Computed values

YBC in C2/m, #12 by DFT (r2SCAN) => formation energy per atom -0.58 eV/atom
Mg2ZrSn in P4/mmm, #123 by r2SCAN+rVV10 => density ρ 5.10 g/cm³, E_compound − E_competing phases 24 meV per atom, cohesive energy (E_coh) 3.60 eV/atom, density of states at the Fermi level 0.37 per eV per atom
ScSbTe3 in Pnma, #62 by r2SCAN+D4 => chain binding energy 400 meV/Å, E_bind of chains excluding the dispersion term E_disp 225 meV/Å
AgZnInS3 in Cm, #8, temperature: 300, mass of: S, mass: 79.0 by Boltzmann equation in r2SCAN+rVV10, with S's mass set to 79 => orientation-averaged phonon thermal conductivity at 300 K from the Boltzmann transport equation using r²SCAN and a modified mass for one element 1.73 W/(m·K), maximum directional κL at 300 K from the r2SCAN phonon Boltzmann transport equation with one element's mass modified 2.19 W/(m·K), lowest directional κL at 300 K (r2SCAN, phonon BTE, mass of one element altered) 1.37 W/(m·K), ratio of maximum to minimum directional lattice thermal conductivity at 300 K from the Boltzmann transport equation with r2SCAN and an altered atomic mass for one element 1.61, isotopically pure average lattice thermal conductivity at 300 K (r2SCAN, BTE, one element's mass changed) 1.74 W/(m·K), mean fractional linewidth ⟨Γ/ω⟩ at T = 300 K from the phonon BTE (r2SCAN, one element assigned a different mass) 3.79 %
LuTa3O9 in P2_1/m, #11 by BSE on r2SCAN => linear dichroism in O K-edge XAS 2.04 Mb, energy of the first O K-edge peak below the conduction band minimum (BSE) 0.8 eV
ScHf3 in P6_3/mmc, #194 by r2SCAN with the coupling to phonons => γ (r2SCAN) 8.29 mJ/(mol K²)
B20 MnSi in P2_13, #198 by r2SCAN+rVV10 => total magnetic moment per atom 1.01 μB per atom; vs measured: saturation moment per atom 0.2 μB (cubic B20, single crystal, SQUID magnetometry)
BaCaF4 in Cmc2_1, #36 by r2SCAN+rVV10 => density ρ 4.07 g/cm³, E_compound − E_competing phases 76 meV per atom, cohesive energy (E_coh) 5.49 eV/atom